Computed values

Calculations on KZrF5·H2O [P21/c] with HSE06 hybrid DFT yield a theoretical minimum direct band gap of 8.29 eV and a bandgap calculated with spin–orbit coupling (SOC) of 8.27 eV. With HSE06 hybrid DFT, we obtain for CuZnAs2O7 [P21/c] a theoretical electronic band gap of 4.2 eV. With r2SCAN+U, we obtain for KNiGa2(PO4)3·2H2O [C2/c] a mean atomic volume of 11 Å3/atom. Measurements on it find a volume of 11.28 Å³/atom (150 K, diffraction). Calculations on CsPb2MnCl8 [P-1] with r2SCAN+U+rVV10 shifted to the HSE06 gap yield an index of refraction at 589 nm for light polarized 24° from the c-axis of 1.94, a refractive index at 589 nm for light polarized at 45° to b of 2.06 and a refractive index na at 589 nm of 2.11. With r2SCAN meta-GGA, we obtain for Ir4O15Sr7 [P21] a mean Bader atomic volume of strontium of 16.5 Å^3, a mean Bader atomic volume of iridium of 11.7 Å^3 and a mean Bader atomic volume of oxygen of 13.3 Å^3. Calculations on HfZr2Ni2Pd2Sb4 [Pm] with r2SCAN meta-GGA yield a mean Bader atomic volume of hafnium of 15.1 Å^3, a mean Bader atomic volume of zirconium of 15.0 Å^3, a mean Bader atomic volume of nickel of 14.1 Å^3, a mean Bader atomic volume of palladium of 20.6 Å^3 and a mean Bader atomic volume of antimony of 26.2 Å^3. Calculations on ZnC8O4F4·4H2O [P-1] with r2SCAN+rVV10 yield a ∂Eg/∂p of -129 meV/GPa, a theoretical derivative of the band gap with respect to ln V of 2.96 eV, a theoretical derivative of the smallest direct gap with respect to ln V of 2.96 eV and a bulk modulus (K) of 22.9 GPa. Calculations on FeO (iron(II) oxide) [C2/c] with r2SCAN+U yield a stiffness matrix element C46 of 11.8 GPa. Calculations on Cr4F9O3 [P1] with r2SCAN+U yield a mean atoms-in-molecules (AIM) charge on Cr of 2.16 e, a mean atoms-in-molecules (AIM) charge on O of -0.81 e and a mean atoms-in-molecules (AIM) charge on F of -0.69 e. With r2SCAN+U, we obtain for NiO6TeTl [P42nm] a m* of holes parallel to the (001) plane of 3.3 m_0 and a hole effective mass along the c axis of 4.3 m_0. With r2SCAN meta-GGA, we obtain for Sr2CmNbO6 [P21/c] a number of electrons in occupied 6d states per curium atom of 1.3, a centroid of the occupied Cm 6d PDOS (VBM set to zero) of -3.32 eV, a number of electrons in occupied 5f states per curium atom of 7.1, a centroid of the occupied Cm 5f PDOS (VBM set to zero) of -0.84 eV, a 4d-projected electron count per Nb site in the occupied bands of 2.5 and a Nb 4d-band center vs. VBM (occupied states) of -4.28 eV. Calculations on Y5Ni2Bi [I4/mcm] with r2SCAN meta-GGA (remark: metallic, and in good metals electrons carry most of the heat) yield a B/G ratio of 2.83, a longitudinal speed of sound of 3.80 km s⁻¹, a transverse acoustic velocity of 1.86 km s⁻¹, a vm of 2.09 km s⁻¹, a θD of 213 K and a theoretical minimum κL of 0.49 W/(m K). With r2SCAN+rVV10, we obtain for Bi4RbS6 [Cmcm] a PDOS(EF) of bismuth 6s orbitals per eV per atom of Bi of 0.006, a PDOS(EF) of bismuth 6p orbitals per eV per atom of Bi of 0.30 and a PDOS(EF) of sulfur 3p orbitals per eV per atom of S of 0.054. Calculations on AgBiCa2S4 [Fmm2] with r2SCAN shifted to the HSE06 gap with spin–orbit coupling yield a refractive index na at 589 nm of 3.35, a refractive index n along [010] at λ = 589 nm of 3.15 and a nc(589 nm) of 3.25. Calculations on CaLi2Se4Si [I-42m] with r2SCAN meta-GGA yield a splitting of the top two valence bands of 0.37 eV. Calculations on Ga3Hf2Zn3 [Pmmm] with r2SCAN meta-GGA yield a mean atomic volume of 16 Å3/atom. Calculations on CuGa4Ni2Y [R-3m] with r2SCAN meta-GGA yield a mean Bader atomic volume of yttrium of 16.4 Å^3, a mean Bader atomic volume of nickel of 14.7 Å^3, a mean Bader atomic volume of copper of 11.9 Å^3 and a mean Bader atomic volume of gallium of 16.2 Å^3. Calculations on GdLiOSe [P4/nmm] with r2SCAN meta-GGA yield a m* of holes parallel to the (001) plane of 0.59 m_0 and a hole effective mass along the c axis of 1.6 m_0. With r2SCAN meta-GGA, we obtain for CaHf4Pd5 [P4/mmm] a PDOS(EF) of calcium 3d orbitals per eV per atom of Ca of 0.42, a PDOS(EF) of hafnium 5d orbitals per eV per atom of Hf of 1.13 and a PDOS(EF) of palladium 4d orbitals per eV per atom of Pd of 0.27. Calculations on Al9Ca2Rh3 [Cmcm] with r2SCAN meta-GGA yield a nearest-neighbour Rh–Al distance of 2.54 Å and a nearest-neighbour Ca–Al distance of 3.05 Å. Calculations on Ba4Fe5O15Sr [P4/mmm] with r2SCAN+U yield a nearest-neighbour Fe–O distance of 1.90 Å, a nearest-neighbour Sr–O distance of 2.70 Å and a nearest-neighbour Ba–O distance of 2.79 Å. Calculations on LiCdInF6 [P42nm] with r2SCAN meta-GGA yield a m* of holes parallel to the (001) plane of 1.7 m_0. Calculations on Ba2LaS3 [C2/m] with r2SCAN+rVV10 yield an optical dielectric constant (real part, 633 nm) of 1.8 and an imaginary dielectric function ε2(633 nm) of 0.99. With r2SCAN meta-GGA, we obtain for CdCu2MnS4 [I-42m] a resistivity–mean free path product along the worst axis of 42.1 ×10⁻¹⁶ Ω m² and a spin polarization of the current of 100 %.